Simulation summary

formula & symmetry & system & theory & atomic volume [A^3/atom] & measured \\
\hline
AlGa2As3 & I-4m2 & - & PBEsol & 22.8 & - \\
NiPdPtFe & Pmmm & -1.2% equibiaxial strain in (010) & EAM (force field) & 12.8 & - \\
SnGeO4 & P21/c & +0.8% equibiaxial strain in (001) & PET-MAD-S 1.6 (machine-learned potential) & 9.9 & - \\
zinc-blende BP & - & +1.5% axial strain in the [111] direction & PBE & 11.9 & unstrained BP (F-43m): volume 11.77 Å³/atom (diffraction) \\
Sn4PbS5 & I4/mmm & - & r²SCAN & 25.1 & - \\
BN & F-43m & P = 1.5 GPa & PET-OMat-S (machine-learned potential) & 5.9 & BN (F-43m) at ambient pressure: volume 5.91 Å³/atom (diffraction) \\
GaCuBTe4 & I-4 & - & MACE-MPA-0 (machine-learned potential) & 26.7 & - \\
Sn3Ge7 & R3m & - & rev-vdW-DF2 & 28.1 & - \\
PtS2 & P-3m1 & -1.6% equibiaxial strain in (0001) & LDA & 16.4 & unstrained PtS2 (P-3m1): volume 18.26 Å³/atom (diffraction) \\
Ni7Co2Fe2Cu & P-4m2 & - & EAM (force field) & 11.1 & - \\
TiZr3Se8 & Amm2 & - & PBE & 29.6 & - \\
AlB2P3 & P3m1 & - & PBE+D3(BJ) & 15.3 & - \\
SnCuInAg & Pm & P = 0.5 GPa & PET-OMat-S (machine-learned potential) & 20.9 & - \\
VTaS5 & I4mm & P = 4.5 GPa & PET-OMat-S (machine-learned potential) & 29.0 & - \\
ZnLiPS4 & I-4 & P = 1 GPa & r²SCAN & 20.8 & ZnLiPS4 (I-4) at ambient pressure: volume 20.96 Å³/atom (diffraction) \\
rock-salt SnSb & Fm-3m & +3% equibiaxial strain in (001) & PBEsol & 29.5 & unstrained SnSb (Fm-3m): volume 28.79 Å³/atom (diffraction) \\